First-principles data

compound & space group & case & experiment & theory & remark & result \\
\hline
willemite-II silicon nitride & - & - & Si3N4 (P63/m): volume = 10.40 Å³/atom (295 K, diffraction) & PBE & - & volume 9.8 Å³/atom \\
ordered Ta$_{0.25}$Nb$_{0.75}$P & C2/m & - & - & MACE-MPA-0 (machine-learned potential) & without LO-TO splitting & highest zone-center phonon frequency 369 cm-1 \\
rock-salt SrSe & Fm-3m & at 1 GPa & SrSe (NaCl structure, Fm-3m) at ambient pressure: smallest direct gap = 4.47 eV (2 K, at X) & GW (G0W0@PBE) & - & calculated smallest direct gap 4.150 eV \\
NaCl-type cuprous chloride & - & - & CuCl (P63mc): volume = 21.25 Å³/atom (diffraction) & r2SCAN & - & volume 16.5 Å³/atom \\
wurtzite boron arsenide & - & -1% isotropic strain within the (0001) plane & unstrained BAs (F-43m): volume = 13.63 Å³/atom (diffraction) & WC & - & volume 13.4 Å³/atom \\
ZnMg$_{3}$Cd$_{4}$Te$_{8}$ & I$\bar{4}$m2 & at a pressure of 1 GPa & - & PBEsol & - & change in volume -2.312 % \\
Al$_{4}$In$_{2}$P$_{3}$As$_{3}$ & Cm & - & - & MACE-MPA-0 (machine-learned potential) & - & formation energy -0.44 eV/atom \\
paraelectric LN & - & - & LiNbO3 (R3c): smallest direct gap = 3.8 eV (single crystal, optical absorption) & PBEsol & - & calculated smallest direct gap 2.646 eV \\